First-principles data

At the LDA level, rutile vanadium dioxide (P42/mnm) (uniaxial strain ε = -1% along [001]) (remark: doubtful) shows a volume of 9 Å^3/atom. When unstrained VO2 (P42/mnm) is measured, the volume is 9.77 Å³/atom (diffraction). At the SevenNet-l3i5 (machine-learned potential) level, cubic LiCaHgAl intermetallic (F-43m) shows a Voigt–Reuss–Hill shear modulus of 6.32 GPa, a Young's modulus (Voigt–Reuss–Hill average) of 18.04 GPa, a C11 of 48.65 GPa, a C12 of 38.20 GPa, a C44 of 7.18 GPa and a polycrystalline Poisson's ratio ν (Hill average) of 0.428. According to MACE-MPA-0 (machine-learned potential), rhombohedral GaSbPAs (R3m) has a C11 of 68.85 GPa, a C12 of 20.36 GPa, a C13 of -5.54 GPa, a C33 of 20.01 GPa and a C44 of -15.39 GPa. According to GGA-PBEsol, CoPtNi6 (P4/mmm) has a DOS near E_F (about ±0.2 eV) of 1.492 states/eV per atom, a degree of spin polarisation around E_F of -73.32 % and a highest spin moment of any atom of 1.860 Bohr magnetons. At the HSE06 level, orthorhombic NaLiCr2F8 (sodium lithium chromium fluoride) (Immm) (+2.4% isotropic strain within the (100) plane) shows a net magnetic moment μ of 0.5 Bohr magnetons per atom. According to MACE-MPA-0 (machine-learned potential), cubic TaRu3 intermetallic (Pm-3m) has a volume of 15 Å^3/atom. At the MACE-MPA-0 (machine-learned potential) level, Au4VO4 (I-42m) (+2% uniaxial strain along [001]) shows a volume of 16 Å^3/atom. At the HSE06@PBE level, monoclinic SbP4TaO10 (Pc) shows a computed bandgap of 2.9 eV.